DFT results

* Al1 O5 Sc1 Sr2 (Ima2, No. 46): r2SCAN formation energy -3.4 eV/atom
* antiperovskite Ca3SbN, temperature: 300, doping: 20: scattering in proportion to the density of states in r2SCAN with spin-orbit coupling Seebeck coefficient with 10²⁰ electrons per cm³ at 300 K, with scattering in proportion to the density of states -39 μV/K, Seebeck coefficient with 10²⁰ holes per cm³ at 300 K, with scattering in proportion to the density of states 18 μV/K
* C1 F2 Sc2 (P-3m1, No. 164): r2SCAN volume 13 Å³/atom
* Ge1 Ni1 Pt1 Si1 (P2_1/m, No. 11): r2SCAN volume 14 Å³/atom
* Ge1 In32 S31 Sn8 (P1, No. 1): HSEsol net magnetic moment 0.0 μB/atom
* KYAu4 (P6/mmm): r2SCAN shear modulus 13 GPa, Young's modulus 36 GPa
* Al4B6O15 (R3): r2SCAN+rVV10 calculated band gap 6.5 eV
* B1 Mg3 N3 (P4/mmm, No. 123): r2SCAN net magnetic moment 0.0 μB/atom
* Ca1 P4 Si2 Sr1 (I-4, No. 82): HSEsol calculated band gap 1.9 eV
* Al2Si34C35O (Fmm2): r2SCAN formation energy -0.3 eV/atom
* As1 Na3 (Fm-3m, No. 225), (111) surface: r2SCAN+rVV10 (remark: may be polar) surface energy 0.6 J/m2
* Rb3Sr2TaO6 (C2/m): r2SCAN+rVV10 shear modulus 43 GPa, Young's modulus 108 GPa
* Ge1 Pt1 U1 (R3m, No. 160): r2SCAN (remark: the magnetic order is undecided) net magnetic moment 0.7 μB/atom
* Ba2B2O5 (Pbcn): r2SCAN shear modulus 40 GPa, Young's modulus 103 GPa
* CrCl2F (Immm): r2SCAN+U+rVV10 density 3.13 g/cm³, energy above competing phases 20 meV/atom
* Ge1 Rh1 Tm1 (Pnma, No. 62), (101) surface: r2SCAN work function 3.2 eV
* Cs1 Se4 Ta2 (Pmmn, No. 59): r2SCAN density 6.92 g/cm³, energy above competing phases -6 meV/atom, cohesive energy 4.96 eV/atom, states at Fermi level 0.38 per eV per atom
* Cu21 Ir1 Mg14 Rh6 (P1, No. 1): r2SCAN bulk modulus 119 GPa
* O1 Zn1, (10-10) surface: DD-RSH-CAM, as a correction to r2SCAN+rVV10 ionisation energy by DD-RSH-CAM 8.00 eV, electron affinity by DD-RSH-CAM 4.06 eV; vs expt.: ionisation energy 8 eV ((10-10) face), electron affinity 4.6 eV ((10-10) face)
* O6 P4 (Cmcm, No. 63): r2SCAN net magnetic moment 0.0 μB/atom
* Ca2TiO4 (I4/mmm), (101) surface: r2SCAN+rVV10 (remark: perhaps lowered by a distortion) surface energy 1.2 J/m2
* C3 Ta2 V2 (C2/m, No. 12), (201) surface: r2SCAN surface energy 2.3 J/m2
* Be2 C2 Hf1 (P-3m1, No. 164): r2SCAN volume 9 Å³/atom
* Sn1 Te1 (R3m, No. 160): r2SCAN+rVV10 bulk modulus 37 GPa; vs expt.: Sn1 Te1 (cubic, Fm-3m): bulk modulus 43.5 GPa (300 K)